r²SCAN run on V4Rh4Ga2BiSb (I-4), on the lattice of Nb4Rh4Ga2BiSb finished: lowest optical phonon at the zone centre (negative if imaginary) = 69.47 cm⁻¹
G0W0+BSE run on SrSi4O9 (C2) finished: refractive index at 589 nm with excitons = 1.733
DFT-LDA run on monoclinic CdAu2Al (Cm) finished: density of states within about 0.2 eV of the Fermi level = 0.258 states/eV per atom, mean Fermi velocity = 10.33 10⁵ m/s
BEEF-vdW run on orthorhombic La2PtAu (Amm2) finished: energy of formation = -1.0 eV per atom
GGA-PBEsol run on trigonal RbNa3Te2 (P-3m1), using the RbAg3Te2 cell parameters (remark: without LO-TO splitting) finished: top optical phonon = 345 cm⁻¹
GGA-PBEsol run on Ni2AuSn2 (P3m1) finished: density of states within about 0.2 eV of the Fermi level = 0.407 states/eV per atom, shear modulus (Hill average) = 43.70 GPa, Young's modulus (Hill average) = 118.3 GPa, elastic constant C11 = 193.9 GPa, elastic constant C12 = 118.3 GPa, elastic constant C13 = 87.23 GPa
GGA-PBEsol run on Cs2AgI (R3m) finished: lowest optical phonon at the zone centre (negative if imaginary) = 40.08 cm⁻¹, mean electronic relative permittivity = 3.759, long-wavelength refractive index (mean over directions) = 1.939
PBEsol+DMFT run on tetragonal Al6MoWCo4 (I4/mmm) finished: calculated band gap = 0.0 eV
r²SCAN run on cubic CrO2 (Fm-3m), using the WO2 cell parameters (remark: without LO-TO splitting) finished: top optical phonon = 508 cm⁻¹ [experiment: unstrained CrO2 (P42/mnm): highest zone-centre phonon 682 cm⁻¹ (polarized Raman spectroscopy)]
GGA-PBEsol run on cubic Ba2SrNa (F-43m) finished: Drude plasma energy (mean over directions) = 2.764 eV, resistivity times mean free path, ρλ (mean over directions) = 20.20 10⁻¹⁶ Ω m², Poisson's ratio (Hill average) = 0.335
HSE run on trigonal YMn2O6 (P-31m) finished: density of states within about 0.2 eV of the Fermi level = 0.340 states/eV per atom, spin polarisation near the Fermi level = 100 %, largest spin moment on one atom = 2.555 μB
HSE06+BSE run on monoclinic LaScO3 (P21/m) (remark: doubtful) finished: binding energy of the lowest direct exciton = 0.646 eV, energy of the lowest bright exciton = 4.782 eV, refractive index at 589 nm with excitons = 2.018 [experiment: LaScO3 (Pnma): refractive index 2.11 (film, ellipsometry at 400 nm)]